Task: estimate the optB86b-vdW result for CdCa2I6 in P-31m.
Answer: harmonic average of the effective mass of holes over crystal directions 0.832 m0

Task: estimate the OFR2 result for PbSnRu in Ima2.
Answer: formation energy from the elements 0.07 eV/atom

Task: estimate the hybrid DFT (HSE06) result for Al2InP2As in Cm.
Answer: a-axis length 13.28 Å, b 4.017 Å, unit cell dimension c 5.683 Å, mass density 3.698 g/cm^3, average nearest-neighbor distance ⟨d_NN⟩ 2.410 Å and β (conventional cell) 115.1 deg

Q: What does mBEEF give for Sb replacing Te in tetradymite Bi2Te2S (1 in 14)?
A: The computed width of the largest electronic gap close to E_F is 0.386 eV and the computed E_gap (HOMO-LUMO) is 0.000 eV.
In the lab, undoped Bi2Te2S (R-3m) shows a band gap of 0.22 eV (polycrystal, from the Seebeck coefficient against temperature).

Q: What does r2SCAN+rVV10 give for a neutral As vacancy (next to 2 B and 2 Ga) in Ga4InBAs6 in P-4m2 (24-atom cell, from the pure elements)?
A: The E_f is 3.37 eV.

Task: estimate the DFT (LDA) result for the (100) Zn5Ag2Rh surface in I4/mmm (7.8 Å film).
Answer: electron work function 4.33 eV

Task: estimate the DFT (LDA) result for the (100) NpAs2 surface in P4/nmm (7.8 Å film).
Answer: electronic density of states near the Fermi level (within about 0.2 eV) 2.904 states/eV per atom, spin polarization P close to the Fermi level 86.44 % and largest local magnetic moment (spin contribution) 3.471 μ_B

Q: What does BEEF-vdW give for a (10-10) film of NiCoGe (about 11 Å thick (on the ordered crystal's own axes), with Ir for the outermost Co) (remark: doubtful)?
A: The electronic density of states near the Fermi level (within about 0.2 eV) is 0.976 states/eV per atom, the spin polarization P close to the Fermi level is -12.38 % and the largest local magnetic moment (spin contribution) is 0.709 μ_B.

Task: estimate the DFT-PBEsol result for In5PAs4 in Imm2.
Answer: bulk modulus B_0 59 GPa

Q: What does PET-OMat-S (machine-learned potential) give for BiMgS2Br in C2/m?
A: The volume is 24.6 Å3/atom.

Task: estimate the DFT (r2SCAN) result for ZrPd5In4 in P4/mmm.
Answer: computed band-gap energy 0.00 eV

Q: What does DFT-PBEsol give for Ga replacing Zn in MnZnCa3O6 in R-3c (1 in 4) (remark: not the ground state)?
A: The total spin moment m_s of the cell is 11 μ_B and the largest local magnetic moment (spin contribution) is 2.353 μ_B.

Q: What does hybrid DFT (HSE06) give for the (001) inverse trirutile Cr2TeO6 surface (13.7 Å film)?
A: The average nearest-neighbor distance ⟨d_NN⟩ is 1.838 Å and the height difference between the highest and lowest nuclei in the film is 13.44 Å.

Q: What does DFT (r2SCAN) give for the (11-20) AgBa2Si surface in R3m (9.1 Å film)?
A: The average nearest-neighbor distance ⟨d_NN⟩ is 2.908 Å, the height difference between the highest and lowest nuclei in the film is 6.960 Å and the minimum nearest-neighbour distance is 2.526 Å.

Task: estimate the hybrid DFT (HSE06) result for S replacing Cl in a sheet of LiO2Cl (1 in 8).
Answer: a-axis length 4.655 Å, distance between the outermost atomic planes 3.817 Å, average bond length at the dopant site (2 nearest neighbors) 1.506 Å and areal strain based on area per atom -0.535 %

Q: What does vdW-DF-cx give for GaZnNS in Pmc2_1?
A: The volume is 15.4 Å3/atom.

Q: What does hybrid DFT (HSE06) give for the (100) surface of Sr2Au2Al in Fdd2 (8.1 Å film)?
A: The electronic density of states near the Fermi level (within about 0.2 eV) is 0.411 states/eV per atom.

Task: estimate the TASK result for HfZr2O in Pnna.
Answer: electronic density of states near the Fermi level (within about 0.4 eV) 0.415 states/eV per atom

Task: estimate the rigid-ion Morse (force field) result for ZnMgO2 in P3m1.
Answer: volume 11.8 Å3/atom

Q: What does hybrid DFT (HSE06) give for the (110) Ga2NiRh3 surface in P4/mmm (6.3 Å film)?
A: The electron work function is 4.63 eV.

Q: What does DFT-PBEsol give for CuYSi3 in P2/m?
A: The volume is 16.6 Å3/atom.

Q: What does r2SCAN+SOC give for Al4PtCu7Ru2 in Amm2 (remark: doubtful: it includes the strain energy of another functional's geometry)?
A: The mixing energy relative to RuCu4Al2 and RuPt4Al2 in the I4mm structure is -54.72 meV atom⁻¹.

Q: What does SevenNet-0 (machine-learned potential) give for ZnPtSrBa in R3m?
A: The bulk modulus B_0 is 17 GPa.

Q: What does PET-MAD-S 1.6 (machine-learned potential) give for BaMg2PtAu in I4mm?
A: The bulk modulus B_0 is 57 GPa.

Task: estimate the DFT-PBEsol result for Zr replacing Hf (site 3 of 4) in Nb3TaHf4N8 in Pm (1 in 8).
Answer: substitutional energy -0.07 eV

Task: estimate the DFT-PBEsol result for the (11-20) Cu4NiCo surface in P3m1 (3.7 Å film).
Answer: magnetic moment 0.42 μB per atom

Task: estimate the vdW-DF-cx result for the (001) TaHfSi surface in I4/mmm (21.7 Å film).
Answer: electron work function 3.42 eV

Task: estimate the optPBE-vdW result for W substituting for Ti in Ti2ZnN in P63/mmc (1 in 16).
Answer: electronic density of states near the Fermi level (within about 0.4 eV) 0.563 states/eV per atom

Task: estimate the DFT (LDA) result for a sheet of CrSeBr in P3m1 (1 layer) (remark: doubtful).
Answer: E_vac − E_VBM 5.34 eV

Q: What does PET-OMat-S (machine-learned potential) give for CrMo4 in I4/m?
A: The volume is 15.0 Å3/atom.

Task: estimate the optB88-vdW result for the (110) L21 Ru2TiSi surface (14.7 Å film) (remark: doubtful: it includes the strain energy of another functional's geometry).
Answer: E_surf 2.58 J/m²

Q: What does DFT-PBEsol give for Si replacing Ga (next to 1 P and 3 Sb) in Al2Ga4P3Sb3 in Pm (1 in 8) (remark: doubtful)?
A: The substitutional energy is 0.85 eV.